gamma-Ge3N4 (Fd-3m) | HSE06 hybrid DFT | theoretical direct band gap 3.49 eV
trigonal Cu₂In₃ (P3̄m1, trigonal) | r2SCAN meta-GGA | mass density 8.14 g/cm3 | cohesive energy 2.98 eV/atom | total DOS at the Fermi energy 0.351 per eV per atom
trigonal Rb₂CuRhCl₆ (P3̄m1, trigonal) | r2SCAN+rVV10 (remark: without LO-TO splitting) | ω_max(Γ) 307 cm⁻¹
tetragonal BaCu₂O₂ (I4₁/amd, tetragonal) | r2SCAN meta-GGA | atomic volume 16 Å3/atom [measured: volume 16.48 Å³/atom (diffraction)]
hexagonal Fe₆GaAs (P6̄m2, hexagonal) | phonons alone in PBEsol, with the spins held in order, at 300 K | phonon-limited electrical resistivity at 300 K 29.42 μΩ cm | phonon-limited electron mean free path at 300 K 5.8 nm
trigonal YbGaAl (P3̄m1, trigonal) | r2SCAN meta-GGA | theoretical energy gap 0.0 eV
CsSnI2Cl (Pnma) | r2SCAN+rVV10 | average effective mass of the heavier carrier 0.92 mₑ
cubic LuTl (Pm3̄m, cubic) | r2SCAN meta-GGA | mass density 12.33 g/cm3 | formation energy ΔEcp relative to the most competing phases 30 meV per atom | cohesive energy 3.51 eV/atom | total DOS at the Fermi energy 0.72 per eV per atom
HfTiN2 (P63/mmc) | r2SCAN meta-GGA | atomic volume 11 Å3/atom
tetragonal LiIrSi₄ (I4/mcm, tetragonal) | r2SCAN meta-GGA | atomic volume 14 Å3/atom
tetragonal Rh₂Be (I4/mmm, tetragonal) | linear response in r2SCAN | electron-phonon coupling parameter λel-ph 0.60
monoclinic NbS₂Cl₂ (C2/m, monoclinic) | r2SCAN, of the electrons alone | linear birefringence 0.417 | refractive index n 2.268
tetragonal K₂SrNb₂O₇ (I4/mmm, tetragonal) | r2SCAN meta-GGA | CBM effective mass 0.47 mₑ
orthorhombic CaSn (Cmcm, orthorhombic) | r2SCAN meta-GGA | ΔHf -0.8 eV/atom [measured: formation enthalpy -38 kcal/mol (298 K)]
monoclinic Y₃Ni₂ (C2/m, monoclinic) | r2SCAN meta-GGA | ΔHf -0.3 eV/atom
orthorhombic KNa₂PO₄ (Pmn2₁, orthorhombic) | r2SCAN+rVV10 | magnetization M 0.0 μB/atom
hexagonal ScBeSi (P6̄m2, hexagonal) | DFT (PBE) | mass density 3.01 g/cm3 | formation energy ΔEcp relative to the most competing phases -26 meV per atom | cohesive energy 4.74 eV/atom | total DOS at the Fermi energy 0.40 per eV per atom
Al2SnAs2 (Pnma), temperature: 300 | PET-MAD, anharmonic (SCPH), static frequency at 300 K, on a structure that the potential relaxed and DFT didn't | static frequency of the lowest Γ-point optical phonon at 300 K from SCPH with a machine-learned potential 30 cm⁻¹
tetragonal Ag₂CaO₄ (I4₁/a, tetragonal), temperature: 300 | PET-MAD, anharmonic (SCPH), static frequency at 300 K, on a structure that the potential relaxed and DFT didn't | static frequency of the lowest Γ-point optical phonon at 300 K from SCPH with a machine-learned potential 126 cm⁻¹
monoclinic AgSb₂Se₃Br (C2/m, monoclinic) | r2SCAN+rVV10 (remark: without LO-TO splitting) | ω_max(Γ) 202 cm⁻¹
monoclinic GaAlGeO₅ (Cc, monoclinic) | r2SCAN meta-GGA | atomic volume 9 Å3/atom
cubic ZrMoTc₂ (Fm3̄m, cubic) | DFT (PBEsol) | atomic volume 16 Å3/atom
tetragonal Rh₂H (P4̄m2, tetragonal) | r2SCAN meta-GGA | magnetization M 0.6 μB/atom
tetragonal K₃Ca₂Sb₃ (I4cm, tetragonal), temperature: 300 | Boltzmann equation in PET-MAD, on a structure that the potential relaxed and DFT didn't | MLIP-BTE fraction of phonon thermal conductivity arising from intermode tunneling at 300 K 26 % | 4ph share of the total scattering rate of heat-carrying phonons at 300 K (phonon BTE with an ML potential) 12 % | phonon mean free path at 50% cumulative lattice thermal conductivity at 300 K (BTE, machine-learning potential) 13.0 nm